DFT results

compound; experimental value; theory; mean atomic volume [Å³/atom]
corundum-type In2O3; volume = 12.61 Å³/atom (diffraction); DFT-PBEsol; 12.8